Computed values

MACE-MPA-0 (machine-learned potential) gives trigonal AuC4CoRb4 (space group P-3m1) a mean atomic volume of 26 Å³ per atom.

PBE predicts that orthorhombic CdInNiZr2 (space group Cmmm) has a mean atomic volume of 20 Å³ per atom.

r2SCAN gives monoclinic HfNi2O4 (space group P2_1) a net spin moment of 0.0 μ_B/atom.

PBEsol predicts that tetragonal Hf2Mg3O9Zr (space group P4/mmm) has a CBM effective mass of 0.23 m_e.

PBE+D3(BJ) predicts that trigonal Se2V (space group P-3m1) has a mean atomic volume of 19 Å³ per atom.

PBEsol gives hexagonal Co3Mo (space group P-6m2) a density of states N(E) averaged over approximately E_F ± 0.2 eV of 1.101 states/eV per atom, an average band velocity magnitude at E_F of 3.021 10⁵ m/s, an electron spin polarization in an energy window around E_F of -25.69 % and a maximum local spin moment of 1.675 Bohr magnetons.

PET-OMat-S (machine-learned potential) gives cubic MoO3 (space group Pm-3m) a mean atomic volume of 14 Å³ per atom. Experiment gives MoO3 (Pnma) a volume of 12.69 Å³/atom (diffraction).

PBE gives a two-dimensional (2D) nanosheet of GaSb3Se2Te4 a calculated bandgap energy of 0.6 eV.